First-principles data

## VSrSi2O7 (space group #11)
MS0 results
largest spin moment on one atom: 1.040 μB

## inverse spinel Ga2NiO4 (space group #74)
PBEsol results
remark: not the ground state
largest spin moment on one atom: 1.556 μB

## NiTaO4 (space group I41md), (110) surface, 9.3 Å film
SOGGA results
largest spin moment on one atom: 0.767 μB

## GaSnCsF6 (space group #1), neutral fluorine self-interstitial, calculated in a cell of 27 atoms
HSE06 results
remark: doubtful: differences from other cells or methods may come from unequal k-meshes, smearings or other settings
largest spin moment on one atom: 0.221 μB

## BiNiO4 (space group #109)
HSE06 results
largest spin moment on one atom: 1.065 μB

## VCaAs2O8 (space group #12), (100) surface plane, d_slab = 8.0 Å
r²SCAN results
largest spin moment on one atom: 0.296 μB

## wadsleyite (Mg2SiO4) (space group Imma), Nb substituting for Si, 1 in 4
HSE06 results
remark: doubtful: two programs disagree under PBEsol
largest spin moment on one atom: 0.731 μB

## OsLiF6 (space group #148)
WC results
largest spin moment on one atom: 2.072 μB

## ZnIn2MnO6 (space group R3)
LDA results
largest spin moment on one atom: 2.914 μB

## Sr2CoWO6 (space group I4/m), (100) surface, 8.3 Å film
HISS results
remark: not the ground state
largest spin moment on one atom: 2.669 μB

## ordered Sn0.1Si0.9 (space group #82), neutral silicon self-interstitial, calculated in a cell of 30 atoms
rVV10 results
largest spin moment on one atom: 0.000 μB

## Ni2PtCo3 (space group #12), (100) surface plane, d_slab = 11.4 Å
HSE12s results
remark: doubtful: the run may have ended in a false, metastable or unconverged electronic or spin state
largest spin moment on one atom: 2.530 μB

## ordered Cd0.75Zn0.25S (space group #6), neutral vacant cadmium site (site 2 of 6), calculated in a cell of 32 atoms
CAM-B3LYP results
largest spin moment on one atom: 0.395 μB

## CrInScF6 (space group #5), (100) surface plane, d_slab = 11.6 Å
PBEsol results
largest spin moment on one atom: 3.145 μB

## TlGdSe2 (space group #166)
HSE06 results
largest spin moment on one atom: 6.872 μB

## Ni2Mo3O8 (space group P63mc)
TASK results
largest spin moment on one atom: 1.693 μB
expt.: ordered moment = 1.1 μB (hexagonal, polar honeycomb M2Mo3O8 type, single crystal, for Ni, 2 K, single-crystal neutron diffraction)

## MnMgF4 (space group #14)
PBEsol results
largest spin moment on one atom: 4.307 μB

## NiIn15Se16 (space group #156)
optPBE-vdW results
largest spin moment on one atom: 0.680 μB

## VMoTiO6 (space group #102), (100) surface plane, d_slab = 7.0 Å
HISS results
largest spin moment on one atom: 1.638 μB

## CuCeOTe (space group #129)
HSE06 results
largest spin moment on one atom: 0.917 μB

## SeS (space group P1), Sb substituting for Se (site 1 of 3), 1 in 12
MS0 results
largest spin moment on one atom: 0.333 μB

## Si-I, substitutional iridium atom, 1 out of 54
B1WC results
largest spin moment on one atom: 0.011 μB

## CrSCl (space group #156), isolated sheet, 2-layer
LDA results
largest spin moment on one atom: 2.713 μB
magnetocrystalline anisotropy (positive for an easy axis): 0.026 meV/atom
magnetocrystalline anisotropy per area of the film (positive for an easy axis): 0.256 mJ/m²
orbital moment of the most magnetic element: -0.014 μB

## Rh2O3(II)-type Fe2O3, carbon at the oxygen position (site 1 of 2), 1 out of 24
r²SCAN+rVV10 results
largest spin moment on one atom: 3.988 μB